[GFN1-xTB (tight binding)] fcc Cu: Hill-averaged shear modulus GH = 17.83 GPa, Hill-averaged Young's modulus = 49.42 GPa, elastic constant C11 = 86.68 GPa, elastic constant C12 = 64.81 GPa, elastic constant C44 = 24.75 GPa, Voigt-Reuss-Hill Poisson ratio ν_VRH = 0.386; vs experimental value: shear modulus = 44 GPa (approximate value), Young's modulus = 125 GPa (fcc), C11 = 168 GPa (fcc, single crystal, 298 K), C12 = 121 GPa (fcc, single crystal, 298 K), C44 = 75.3 GPa, Poisson's ratio = 0.343 (annealed)
[GFN1-xTB (tight binding)] rock-salt InN in Fm-3m: Hill-averaged shear modulus GH = 71.65 GPa, Hill-averaged Young's modulus = 179.8 GPa, elastic constant C11 = 284.6 GPa, elastic constant C12 = 41.29 GPa, elastic constant C44 = 49.52 GPa, Voigt-Reuss-Hill Poisson ratio ν_VRH = 0.255
[PBEsol] Mg3ZnO4 in Pm-3m: Hill-averaged shear modulus GH = 110.1 GPa, Hill-averaged Young's modulus = 270.2 GPa, relative energy vs. the R-3m polymorph = -5.01 meV/atom
[PET-OMat-S (machine-learned potential)] In3Ga2AlSb6 in P3m1: Hill-averaged shear modulus GH = 21.09 GPa, Hill-averaged Young's modulus = 53.75 GPa, elastic constant C11 = 69.44 GPa, elastic constant C12 = 28.58 GPa, elastic constant C13 = 19.67 GPa, elastic constant C33 = 82.65 GPa
[EAM (force field)] L10 AuAg: Hill-averaged shear modulus GH = 34.50 GPa, Hill-averaged Young's modulus = 95.48 GPa, Voigt-Reuss-Hill Poisson ratio ν_VRH = 0.384, polycrystalline longitudinal sound velocity = 3.481 km s⁻¹, transverse sound velocity vt of the polycrystalline aggregate = 1.511 km s⁻¹, elastic Debye temperature θD = 198.6 K
[MACE-MPA-0 (machine-learned potential)] ScInGa2O6 in R3: Hill-averaged shear modulus GH = 70.41 GPa, Hill-averaged Young's modulus = 184.1 GPa, elastic constant C11 = 291.7 GPa, elastic constant C12 = 142.6 GPa, elastic constant C13 = 92.35 GPa, elastic constant C33 = 224.0 GPa
[MACE-MPA-0 (machine-learned potential)] LiBiO3 in R-3c: Hill-averaged shear modulus GH = 50.52 GPa, Hill-averaged Young's modulus = 130.6 GPa, elastic constant C11 = 180.1 GPa, elastic constant C12 = 76.59 GPa, elastic constant C13 = 70.44 GPa, elastic constant C33 = 153.0 GPa
[MACE-MPA-0 (machine-learned potential)] rock-salt AlP: Hill-averaged shear modulus GH = 51.36 GPa, Hill-averaged Young's modulus = 130.8 GPa, energy relative to zinc blende = 296.1 meV/atom, Voigt-Reuss-Hill Poisson ratio ν_VRH = 0.274, polycrystalline longitudinal sound velocity = 7.461 km s⁻¹, transverse sound velocity vt of the polycrystalline aggregate = 4.164 km s⁻¹
[PET-OMat-S (machine-learned potential)] CoNiGeSi in P21: Hill-averaged shear modulus GH = 65.13 GPa, Hill-averaged Young's modulus = 173.2 GPa
[LDA] cubic HgTe in F-43m: Hill-averaged shear modulus GH = 14.80 GPa, Hill-averaged Young's modulus = 40.13 GPa, elastic constant C11 = 57.29 GPa, elastic constant C12 = 40.82 GPa, elastic constant C44 = 21.90 GPa, Voigt-Reuss-Hill Poisson ratio ν_VRH = 0.356; vs experimental value: shear modulus = 14.7 GPa, Young's modulus = 39.4 GPa (290 K, Hill average from single-crystal stiffnesses), C11 = 53.86 GPa (single crystal, 290 K, ultrasonic), C12 = 36.76 GPa (single crystal, 290 K, ultrasonic), C44 = 20.4 GPa (single crystal, 290 K), Poisson's ratio = 0.344 (isotropic average of measured elastic constants)
[PET-OMAD-S (machine-learned potential)] cubic WO3: Hill-averaged shear modulus GH = 125.0 GPa, Hill-averaged Young's modulus = 318.3 GPa, relative energy vs. the P6/mmm polymorph = -3.35 meV/atom, Voigt-Reuss-Hill Poisson ratio ν_VRH = 0.273, polycrystalline longitudinal sound velocity = 7.574 km s⁻¹, transverse sound velocity vt of the polycrystalline aggregate = 4.231 km s⁻¹
[MACE-MPA-0 (machine-learned potential)] Zr3Ta2Si3 in P63/mcm: Hill-averaged shear modulus GH = 86.35 GPa, Hill-averaged Young's modulus = 221.0 GPa, elastic constant C11 = 313.5 GPa, elastic constant C12 = 127.9 GPa, elastic constant C13 = 72.06 GPa, elastic constant C33 = 334.3 GPa
[Tersoff (force field)] zinc-blende SiGe: Hill-averaged shear modulus GH = 56.96 GPa, Hill-averaged Young's modulus = 140.1 GPa, energy difference ΔE with respect to the wurtzite phase = 0.00 meV/atom, Voigt-Reuss-Hill Poisson ratio ν_VRH = 0.230, Vickers hardness (empirical model) = 8.601 GPa, polycrystalline longitudinal sound velocity = 6.424 km s⁻¹
[optB88-vdW] ZrSSe in P-3m1: Hill-averaged shear modulus GH = 23.04 GPa, Hill-averaged Young's modulus = 56.89 GPa, elastic constant C11 = 123.7 GPa, elastic constant C12 = 25.63 GPa, elastic constant C13 = 9.55 GPa
[SevenNet-0 (machine-learned potential)] SnZn2CdO4 in Pm: Hill-averaged shear modulus GH = 20.97 GPa, Hill-averaged Young's modulus = 57.37 GPa, Voigt-Reuss-Hill Poisson ratio ν_VRH = 0.368, polycrystalline longitudinal sound velocity = 4.035 km s⁻¹, transverse sound velocity vt of the polycrystalline aggregate = 1.844 km s⁻¹, elastic Debye temperature θD = 254.7 K
[SevenNet-0+D3(BJ) (machine-learned potential)] BaSi2O5 in C2/m: Hill-averaged shear modulus GH = 73.08 GPa, Hill-averaged Young's modulus = 186.0 GPa, Voigt-Reuss-Hill Poisson ratio ν_VRH = 0.273, polycrystalline longitudinal sound velocity = 6.822 km s⁻¹, transverse sound velocity vt of the polycrystalline aggregate = 3.814 km s⁻¹, elastic Debye temperature θD = 563.3 K
[MACE-MPA-0+D3(BJ) (machine-learned potential)] Cd4HgSe5 in Cm: Hill-averaged shear modulus GH = 10.91 GPa, Hill-averaged Young's modulus = 30.22 GPa
[SevenNet-l3i5 (machine-learned potential)] Ta4Ti2C3N3 in P-62m: Hill-averaged shear modulus GH = 138.8 GPa, Hill-averaged Young's modulus = 358.4 GPa, elastic constant C11 = 472.0 GPa, elastic constant C12 = 203.8 GPa, elastic constant C13 = 143.5 GPa, elastic constant C33 = 662.6 GPa
[MACE-MPA-0 (machine-learned potential)] NbTaCSi in R3m: Hill-averaged shear modulus GH = 52.49 GPa, Hill-averaged Young's modulus = 143.3 GPa, elastic constant C11 = 279.0 GPa, elastic constant C12 = 138.7 GPa, elastic constant C13 = 137.2 GPa, elastic constant C33 = 217.4 GPa
[PBEsol] GaAlPN in Pmm2: Hill-averaged shear modulus GH = 64.26 GPa, Hill-averaged Young's modulus = 163.9 GPa, Voigt-Reuss-Hill Poisson ratio ν_VRH = 0.275, Vickers hardness (empirical model) = 9.703 GPa, polycrystalline longitudinal sound velocity = 7.284 km s⁻¹, transverse sound velocity vt of the polycrystalline aggregate = 4.058 km s⁻¹
[PBE] rhombohedral LaOF: Hill-averaged shear modulus GH = 49.36 GPa, Hill-averaged Young's modulus = 128.3 GPa, elastic constant C11 = 176.2 GPa, elastic constant C12 = 77.49 GPa, elastic constant C13 = 74.32 GPa
[PBE] PbSiGe2 in P-4m2, lattice fixed to that of SnSiGe2: Hill-averaged shear modulus GH = 30.60 GPa, Hill-averaged Young's modulus = 78.96 GPa, elastic constant C11 = 107.1 GPa, elastic constant C12 = 35.87 GPa, elastic constant C13 = 47.06 GPa, elastic constant C33 = 90.44 GPa
[PET-MAD-S 1.6+D3(BJ) (machine-learned potential)] ScSbSeTe2 in Cm: Hill-averaged shear modulus GH = 25.09 GPa, Hill-averaged Young's modulus = 61.31 GPa
[PET-OMat-S (machine-learned potential)] FeCoPdNi in Pmmm: Hill-averaged shear modulus GH = 83.10 GPa, Hill-averaged Young's modulus = 215.9 GPa, Voigt-Reuss-Hill Poisson ratio ν_VRH = 0.299, polycrystalline longitudinal sound velocity = 5.540 km s⁻¹, transverse sound velocity vt of the polycrystalline aggregate = 2.966 km s⁻¹, elastic Debye temperature θD = 427.2 K
[MACE-MPA-0 (machine-learned potential)] CoIrNi2Ge4 in Pm: Hill-averaged shear modulus GH = 59.13 GPa, Hill-averaged Young's modulus = 155.4 GPa, Voigt-Reuss-Hill Poisson ratio ν_VRH = 0.314, polycrystalline longitudinal sound velocity = 4.763 km s⁻¹, transverse sound velocity vt of the polycrystalline aggregate = 2.479 km s⁻¹, elastic Debye temperature θD = 340.9 K
[PET-OMAD-S (machine-learned potential)] Li2AuAgCd4 in R3m: Hill-averaged shear modulus GH = 16.18 GPa, Hill-averaged Young's modulus = 44.72 GPa, elastic constant C11 = 114.7 GPa, elastic constant C12 = 47.38 GPa, elastic constant C13 = 28.56 GPa, elastic constant C33 = 129.1 GPa
[SevenNet-0 (machine-learned potential)] LaNiHgSi in Cmmm: Hill-averaged shear modulus GH = 27.19 GPa, Hill-averaged Young's modulus = 73.39 GPa
[PBE] Ga3PAs2 in P3m1: Hill-averaged shear modulus GH = 44.02 GPa, Hill-averaged Young's modulus = 108.0 GPa, elastic constant C11 = 131.7 GPa, elastic constant C12 = 37.03 GPa, elastic constant C13 = 29.10 GPa
[PBE] Hg3S2Se in P3m1, lattice fixed to that of Cd3S2Se (remark: doubtful): Hill-averaged shear modulus GH = 12.56 GPa, Hill-averaged Young's modulus = 35.06 GPa, elastic constant C11 = 77.57 GPa, elastic constant C12 = 48.17 GPa, elastic constant C13 = 41.55 GPa, elastic constant C33 = 85.83 GPa
[MACE-MPA-0 (machine-learned potential)] ZnSnCl6 in R-3: Hill-averaged shear modulus GH = 12.72 GPa, Hill-averaged Young's modulus = 31.19 GPa, elastic constant C11 = 29.88 GPa, elastic constant C12 = 4.65 GPa, elastic constant C13 = 14.91 GPa, elastic constant C33 = 58.20 GPa
[SevenNet-0 (machine-learned potential)] Mn2HfTiO6 in R3: Hill-averaged shear modulus GH = 47.04 GPa, Hill-averaged Young's modulus = 127.1 GPa, elastic constant C11 = 244.2 GPa, elastic constant C12 = 132.4 GPa, elastic constant C13 = 92.15 GPa, elastic constant C33 = 184.7 GPa
[PET-MAD-S 1.6 (machine-learned potential)] InGaS3 in P63/mmc: Hill-averaged shear modulus GH = 28.85 GPa, Hill-averaged Young's modulus = 77.30 GPa, elastic constant C11 = 113.9 GPa, elastic constant C12 = 81.57 GPa, elastic constant C13 = 47.71 GPa, elastic constant C33 = 141.9 GPa